Crystal; Symmetry; observed; Method; Result
CsCl-type CsI; -; shear modulus 7.2 GPa, Young's modulus 18 GPa, Poisson's ratio 0.268 (CsCl structure, polycrystal, 298 K, Voigt-Reuss-Hill average of single-crystal constants, from single-crystal elastic constants), C11 24.46 GPa (CsCl type, single crystal, 298 K), C12 6.61 GPa (CsCl type, single crystal, 298 K, adiabatic); DFT (r2SCAN); "rigidity modulus μ of the isotropic aggregate 7.45 GPa; isotropic Young's modulus 18.6 GPa; isotropic Poisson's ratio 0.246; C11 24.2 GPa; C12 6.2 GPa; C13 6.2 GPa"
LiN₃; C2/m; -; HSE06+D3; calculated E_g (direct) 5.56 eV
Ce6Si4S17; P-1; volume 23.41 Å³/atom (diffraction); revPBE+D3; volume per atom 22 Å³/atom
sylvanite (AuAgTe₄); -; -; r²SCAN+rVV10; cohesive energy per atom 2.91 eV atom⁻¹
spinel Ga₂ZnO₄; Fd3̄m; -; vdW-DF3-opt2; "C33 245 GPa; C44 109 GPa; C66 109 GPa"
hcp Re; P63/mmc; C33 682.7 GPa (single crystal, 300 K), C44 162.5 GPa (single crystal, 298 K), C66 171.4 GPa (hexagonal, single crystal, 298 K); r²SCAN0; "C33 805 GPa; C44 138 GPa; C66 240 GPa"
cubic perovskite ZrBaO₃; -; formation enthalpy -1779.5 kJ/mol, or -3.6886 eV/atom (298 K); PBE0; enthalpy of formation -3.4 eV atom⁻¹
Sn₃MgCs₂Se₈; P2₁2₁2₁; volume 33.29 Å³/atom (293 K, diffraction); AM05; volume per atom 37 Å³/atom
rock-salt CoO; Fm-3m; a = 4.24 Å (face-centred cubic); DFT (r2SCAN); lattice constant a 4.232 Å
Bi12SiO20; I23; -; DFT (r2SCAN); cohesive energy per atom 4.16 eV atom⁻¹
spinel Ti₂LiO₄; -; Debye temperature 700 K (normal spinel, ceramic, 0 K, calorimetric, heat-pulse calorimetry); BEEF-vdW; "longitudinal sound speed c_l 7.78 km s⁻¹; v_T 4.33 km s⁻¹; Debye characteristic temperature 646 K"
tetragonal CeC₂; I4/mmm; volume 16.21 Å³/atom (diffraction); HSEsol; volume per atom 16 Å³/atom
C15 LaPt2; Fd-3m; volume 19.63 Å³/atom (diffraction); vdW-DF2; volume per atom 22 Å³/atom
cubic Laves phase Ir₂Nd; -; formation enthalpy -0.7006 eV/atom (powder, direct synthesis calorimetry); r²SCAN+rVV10; enthalpy of formation -0.8 eV atom⁻¹
Mo₃Zn₂O₈; P6₃mc; a = 5.759, c = 9.903 Å (diffraction); DFT-PBE; "lattice constant a 5.809 Å; cell parameter along the c axis 10.069 Å"
jalpaite (CuAg₃S₂); -; a = 8.633, c = 11.743 Å (jalpaite); DFT-PBEsol; "lattice constant a 8.182 Å; cell parameter along the c axis 12.265 Å"